DFT results

ordered Sr0.5Ca0.5O (No. 123) by GW (G₀W₀@PBE) → calculated band gap 5.34 eV
alpha-GaN, in the AlN lattice by hybrid DFT (HSE06) → calculated band gap 3.73 eV [measured: unstrained GaN (wurtzite, P63mc): band gap 3.4 eV (optical)]
AlNbO4 (No. 115), under 2 GPa by DFT-PBE → calculated band gap 2.23 eV
ordered In0.25Al0.75As (No. 38) by GW (G₀W₀@PBE) → calculated band gap 1.76 eV